Computed values

Mn2K3Cl7 (space group I4/mmm, #139) was studied in r2SCAN+U+rVV10, where its cell volume per atom equals 26.4 A^3/atom. Within r²SCAN, Zn3Sr4F14 (space group P-62m, #189) is found to have a cell volume per atom of 13.4 A^3/atom. Experimentally, Zn3Sr4F14 (Cm) has a volume of 13.49 Å³/atom (294 K, diffraction). BiCaO3 (space group R3, #146) was studied in r²SCAN, where its cell volume per atom equals 14.9 A^3/atom. Within r²SCAN, SrZrGe2O7 (space group C2) is found to have a cell volume per atom of 13.9 A^3/atom. SrZnOTe (space group P63mc) was studied in r²SCAN, where its cell volume per atom equals 23.5 A^3/atom. Within r²SCAN, beta-mercuric chromate is found to have a cell volume per atom of 15.0 A^3/atom. RuP3O9 (space group C2/c) was studied in r²SCAN, where its cell volume per atom equals 12.5 A^3/atom. full-Heusler CrRu2Ge was studied in r²SCAN, where its cell volume per atom equals 13.3 A^3/atom.